Computed values

AM05 run on Sc₂GeO₂ (I4/mmm) finished: computed band gap = 0.00 eV
r²SCAN run on Sr₂Cu₂O₅ (Pbam), uniaxial [100] strain of -2.4% finished: lattice constant a = 5.347 Å, lattice constant b = 10.96 Å, lattice constant c = 3.728 Å, density = 5.814 g/cm³, mean distance to the nearest neighbour = 2.022 Å, shortest distance from Cu to its first shell of neighbours = 1.830 Å; vs expt.: Sr2Cu2O5 (Pbam): a = 5.424, b = 10.837, c = 3.731 Å (powder X-ray diffraction, on the paper's own axes)
HSE run on LiZr₄In (Cmmm) finished: density of states within about 0.2 eV of the Fermi level = 0.593 states/eV per atom
HSE run on Ti₂NbSiGe₅ (C2) finished: volume = 15.4 Å³/atom